Computed values

## ZnO (space group F-43m)
HSE06@PBE results
calculated band gap: 2.4 eV
experimental value: band gap 3.27 eV (zinc blende)

## LiBSiO4 (space group I-4), +1.6% biaxial strain in the (001) plane
HSE06@PBE results
calculated band gap: 8.4 eV

## 2H-AlN, +4.5% biaxial strain in the (0001) plane, other dimensions held
HSE06@PBE results
calculated band gap: 4.5 eV
experimental value: unstrained AlN (wurtzite, P63mc): band gap 6.2 eV (300 K, direct)

## SrMg2N2 (space group P-3m1), +0.8% biaxial strain in the (0001) plane
r2SCAN results
calculated band gap: 2.4 eV

## c-BN
PBE results
calculated band gap: 4.5 eV
experimental value: band gap 6.0 eV (cubic)

## zinc blende CuBr
HSEsol results
calculated band gap: 2.1 eV
experimental value: band gap 3.05 eV (zinc blende, 298 K)

## zinc-blende ZnS (space group F-43m), -3% uniaxial strain along [001]
GW (G₀W₀@PBE) results
calculated band gap: 3.3 eV
experimental value: unstrained ZnS (zinc blende, F-43m): band gap 3.68 eV (direct, bulk)

## CaMg2Bi2 (space group #164)
PBEsol results
calculated band gap: 0.5 eV

## cubic Na3SbSe4, +1% biaxial strain in the (001) plane
r2SCAN results
calculated band gap: 1.4 eV

## antifluorite Li2Se (space group Fm-3m)
MS2 results
calculated band gap: 3.4 eV

## InAl2P2As (space group #119)
GW (G₀W₀@PBE) results
calculated band gap: 2.1 eV

## Ga2AlN3 (space group #156)
HSE06@PBE results
calculated band gap: 3.6 eV
experimental value: Ga2AlN3 (alloy, P63mc): band gap 4.09 eV (film, photoluminescence peak)

## hawleyite (CdS), at 6 GPa
HSE06 results
calculated band gap: 2.1 eV
experimental value: CdS (zincblende, F-43m) at ambient pressure: band gap 2.4 eV (300 K, direct)

## c-BP, +0.8% uniaxial strain along [001]
PBEsol results
calculated band gap: 1.1 eV
experimental value: unstrained BP (adamantine, F-43m): band gap 2.0 eV (300 K)

## CsCl-type NiGa
LDA results
calculated band gap: 0.0 eV

## dolomite CaMgC2O6
PBE0@PBE results
calculated band gap: 8.1 eV

## MgZnSe2 (space group #166), -3.6% uniaxial strain along [0001]
HSE06@PBE results
calculated band gap: 1.0 eV

## BaGaGeH (space group #156)
HSE06@PBE results
calculated band gap: 0.6 eV

## zinc blende CdSe (space group #216)
GW (G₀W₀@PBE) results
calculated band gap: 1.3 eV
experimental value: band gap 1.7 eV (zincblende, 300 K)

## cubic AlSb
GW (G₀W₀@PBE) results
calculated band gap: 1.7 eV
experimental value: band gap 1.65 eV (300 K)

## cubic Rb2Se
r2SCAN+D4 results
calculated band gap: 2.2 eV

## TiNb2CN2 (space group I4/mmm)
RPBE results
calculated band gap: 0.0 eV

## AgMo (space group #129), on the lattice of WMo
LDA results
calculated band gap: 0.0 eV

## γ-MoC (space group P-6m2), -1.5% uniaxial strain along [11-20]
PBEsol results
calculated band gap: 0.0 eV
experimental value: unstrained MoC (phase not stated): band gap 0 eV (a metal, no gap)